| compound | space group | system | method | remark | result | lab value |
|---|---|---|---|---|---|---|
| ordered Cd<sub>0.375</sub>Hg<sub>0.25</sub>Zn<sub>0.375</sub>S | P3m1 | - | r2SCAN | - | volume 23 Å³ per atom | - |
| Si2C3 | C2/m | - | HSE06 | - | volume 10 Å³ per atom | - |
| NiAs-type aluminium phosphide | - | - | HSE06 | - | DOS within ~0.2 eV of E<sub>F</sub> 0.101 states/eV per atom | - |
| ordered Ga<sub>2</sub>S<sub>2</sub>Te<sub>0.5</sub>Se<sub>0.5</sub> | Imm2 | - | LAK | - | computed band gap 2.6 eV | - |
| ordered BeZn<sub>0.5</sub>Cd<sub>0.5</sub>Se<sub>2</sub> | Pm | - | MACE-MPA-0 (machine-learned potential) | - | volume 22 Å³ per atom | - |
| CuAl | Pm-3m | +2.4% biaxial (001) strain at constant perpendicular cell length | PBEsol | doubtful | strain-induced change in total energy 9.606 meV atom⁻¹ | - |
| Cd<sub>2</sub>HgS<sub>3</sub> | P-4m2 | - | PBEsol | - | computed band gap 0.4 eV | - |
| Ag<sub>3</sub>TiF<sub>7</sub> | Cm | - | r2SCAN | - | lattice constant a 7.610 Å; lattice constant b 7.376 Å; lattice parameter c 6.113 Å; density 5.632 g/cm^3; mean distance to the closest neighbouring atom 2.051 Å; angle between the a and c axes of the conventional cell 119.9 deg | - |
| CaSn<sub>2</sub> | P-3m1 | under uniaxial strain of +4.5% in the [11-20] direction | HSE06 | - | volume 31 Å³ per atom | - |
| SrThCl<sub>6</sub> | R-3 | +2.25% [11-20]/[0001] shear strain | PBEsol+SOC | - | computed minimum direct energy gap 4.487 eV | - |
| SrGe<sub>2</sub>Br<sub>5</sub>Cl | Cm | - | SCAN+rVV10 | - | formation energy per atom -1.4 eV atom⁻¹ | - |
| AlAsS<sub>4</sub> | I-4 | - | r2SCAN+D4 | - | formation energy per atom -0.6 eV atom⁻¹ | - |
| Rb<sub>2</sub>LuBiS<sub>4</sub> | P2/m | at 4 GPa | r2SCAN+rVV10+SOC | - | computed minimum direct energy gap 2.072 eV | - |
| LiIrIn<sub>2</sub> | Fm-3m | - | MS2 | - | volume 17 Å³ per atom | volume = 16.88 Å³/atom (diffraction) |
| Pb<sub>2</sub>OFBr | Cmme | - | r2SCAN | - | highest Γ-point phonon frequency of the simulation cell 441.7 cm-1 | - |
| MoRuIrO<sub>6</sub> | P3m1 | - | PBEsol | - | net magnetization 0.2 μB/atom | - |